DFT results

Compound; Space group; System; Functional; Remark; Volume [Å³/atom]; experiment
BaCaTi2O6; Fm-3m; -; PBEsol; -; 12; -
BiGaSe2Te; P3m1; at a pressure of 1.5 GPa; rev-vdW-DF2; -; 26; -
InAu3O2; Pmma; +2.25% [001] uniaxial strain; PET-OMat-S (machine-learned potential); -; 20; -
lithium iodide; P6_3mc; +1.2% (0001) biaxial strain; PBE; -; 34; unstrained LiI (Fm-3m): volume = 27.00 Å³/atom (diffraction)
InPbSi; P6_3/mmc; -; LDA; -; 23; -
SnCuO2; P4mm; -; PBE+D3(BJ); doubtful; 15; -
half-Heusler MgAuSn; F-43m; -; WC; -; 22; volume = 21.95 Å³/atom (diffraction)
Hf3SiO8; Pmm2; -; PET-MAD-S 1.6 (machine-learned potential); -; 11; -
hexagonal perovskite caesium magnesium chloride; -; -; PBE; -; 30; -
rutile tin(IV) oxide; P4_2/mnm; -; AM05; -; 13; volume = 11.92 Å³/atom (diffraction)
Ba2ZrSnO6; P4/mmm; -; rigid-ion Morse (force field); -; 14; -
PtPd2NiSi4; Pm; +0.75% [010] uniaxial strain; PBE; -; 14; -
Ca2AuN; Fm-3m; at a pressure of 2.5 GPa; MACE-MPA-0 (machine-learned potential); -; 19; Ca2AuN (Cmcm) at ambient pressure: volume = 19.89 Å³/atom (diffraction)
ordered Ge0.25Si0.75O2; Immm; at a pressure of 2 GPa; rigid-ion Morse (force field); -; 9; -
Sc6TeSe5; P3m1; -; optB88-vdW; -; 24; -
Fe5Co2Ni3; P2/m; -2% [010] uniaxial strain; PET-OMat-S (machine-learned potential); -; 11; -